First-principles data

Task: estimate the HSE06@PBE result for Ba2ZrS4 in I4/mmm (-1% biaxial strain in the (001) plane).
Answer: calculated smallest direct gap 1.724 eV

Task: estimate the HSE06@PBE result for tetragonal InGa2AlAs4 (indium gallium aluminum arsenide) in P-4m2, #115 (-2.4% uniaxial strain along [100]).
Answer: calculated smallest direct gap 1.093 eV

Q: What does HSE06@PBE give for S in P3121 (+2.25% biaxial strain in the (0001) plane, other dimensions held)?
A: The calculated smallest direct gap is 3.232 eV.

Task: estimate the HSE06@PBE result for orthorhombic NaIO2Cl2 in Cmcm, #63.
Answer: calculated smallest direct gap 4.109 eV

Task: estimate the GW (G0W0@PBEsol) result for rhombohedral Al4C3 (+3% biaxial strain in the (0001) plane).
Answer: calculated smallest direct gap 2.726 eV

Q: What does HSE06@PBE give for orthorhombic Ta2O5 (tantalum oxide) in Cmmm, #65 (+2% biaxial strain in the (100) plane)?
A: The calculated smallest direct gap is 4.447 eV.
In experiments on unstrained Ta2O5 (Amm2), the band gap is 4.0 eV (powder, diffuse reflectance).

Task: estimate the LDA result for rhombohedral PbB2GeO6 in R-3, #148.
Answer: calculated smallest direct gap 4.208 eV

Task: estimate the GW (G0W0@PBE) result for hexagonal LiNbO2 (lithium niobium oxide) in P63/mmc, #194 (-1% biaxial strain in the (0001) plane).
Answer: calculated smallest direct gap 2.504 eV

Task: estimate the GW (G0W0@PBE) result for AlAs (aluminum arsenide) (+1.5% uniaxial strain along [111], other dimensions held).
Answer: calculated smallest direct gap 2.767 eV
Experiment gives unstrained AlAs (zincblende, F-43m) a smallest direct gap of 3.03 eV (300 K, excitonic gap, high impurity content, photoluminescence).

Q: What does HSE give for HfGeTi2O8 in Pmm2 (-3% biaxial strain in the (001) plane, other dimensions held)?
A: The calculated smallest direct gap is 4.401 eV.

Task: estimate the PBEsol0 result for wurtzite InSb (+1.6% biaxial strain in the (0001) plane).
Answer: calculated smallest direct gap 0.595 eV
As measured, unstrained InSb (ZnS type, F-43m) has a band gap of 0.17 eV (298 K).

Task: estimate the GGA-PBEsol result for monoclinic In2GaAlO6 (indium gallium aluminum oxide) in Cm, #8 (+2.25% shear strain between [100] and [010]).
Answer: calculated smallest direct gap 2.081 eV

Task: estimate the HSE06@PBE result for B20 OsSi.
Answer: calculated smallest direct gap 1.123 eV
In the lab, OsSi (P213) shows a band gap of 0.34 eV (cubic).

Q: What does GGA-PBEsol give for Sn3Si5 in C2/c (-3.6% uniaxial strain along [100])?
A: The calculated smallest direct gap is 0.281 eV.

Task: estimate the r2SCAN+D3(BJ) result for rock-salt RbBr (-1% uniaxial strain along [001]).
Answer: calculated smallest direct gap 4.973 eV
Experiment gives unstrained RbBr (Fm-3m) a band gap of 7.5 eV (at an uncertain temperature).

Task: estimate the GW (G0W0@PBE) result for cubic SiC7 in P-43m, #215 (+0.8% biaxial strain in the (001) plane).
Answer: calculated smallest direct gap 3.799 eV

Q: What does GGA-PBEsol give for InGa7P5As3 in Cm?
A: The calculated smallest direct gap is 0.747 eV.

Task: estimate the B3LYP result for hexagonal WMoS4 (tungsten molybdenum sulfide) in P-6m2, #187 (+5.4% shear strain between [1-100] and [0001]).
Answer: calculated smallest direct gap 2.551 eV
Measurements on unstrained Mo0.5W0.5S2 (alloy, P63/mmc) find a smallest direct gap of 1.86 eV (300 K, A exciton transition energy, exciton binding not added).

Q: What does GGA-PBE give for GaN (gallium nitride) (+0.8% biaxial strain in the (10-10) plane)?
A: The calculated smallest direct gap is 1.579 eV.
In experiments on unstrained GaN (2H, P63mc), the band gap is 3.39 eV (direct).

Task: estimate the HSE result for Li2HfMoO6 in R3.
Answer: calculated smallest direct gap 4.598 eV

Q: What does HSE06@PBE give for PbFCl-type SrFBr (+3.6% shear strain between [001] and [110])?
A: The calculated smallest direct gap is 6.365 eV.

Q: What does GFN1-xTB (tight binding) give for trigonal W2Mo2Se7Te in P3m1, #156 (-1.5% biaxial strain in the (0001) plane)?
A: The calculated smallest direct gap is 1.224 eV.

Task: estimate the r²SCAN result for monoclinic Pb3Zr2TiO9 (lead zirconium titanium oxide) in Pm, #6 (-0.8% biaxial strain in the (010) plane).
Answer: calculated smallest direct gap 3.144 eV

Task: estimate the GW (G0W0@PBE) result for wurtzite AlSb in P63mc (+2.25% shear strain between [11-20] and [0001]).
Answer: calculated smallest direct gap 1.633 eV
Experiment gives unstrained AlSb (zincblende, F-43m) a smallest direct gap of 2.32 eV (77 K, optical).

Q: What does GLLB-SC give for trigonal MgZnSe2 (magnesium zinc selenide) in P3m1, #156 (+2.25% uniaxial strain along [0001], other dimensions held)?
A: The calculated smallest direct gap is 2.849 eV.

Q: What does r²SCAN give for alpha-Ga4GeO8?
A: The calculated smallest direct gap is 2.972 eV.

Task: estimate the HSE06@PBE result for orthorhombic LiBiTeO6 in Imma, #74.
Answer: calculated smallest direct gap 1.710 eV

Task: estimate the revTPSS result for trigonal ScAlN2 (scandium aluminum nitride) in P-3m1, #164.
Answer: calculated smallest direct gap 1.360 eV

Task: estimate the HSE06@PBE result for SnSi4C5 in P3m1.
Answer: calculated smallest direct gap 3.416 eV

Task: estimate the HSE06@PBE result for sinoite (Si2N2O) (+1% biaxial strain in the (100) plane).
Answer: calculated smallest direct gap 6.404 eV

Q: What does HSE give for rhombohedral RbLiTaNbO6 in R3, #146 (on the lattice of KLiTaNbO6)?
A: The calculated smallest direct gap is 3.997 eV.

Q: What does HSE06@PBE give for rhombohedral RbLuSbI in R3m, #160 (at 4 GPa)?
A: The calculated smallest direct gap is 1.873 eV.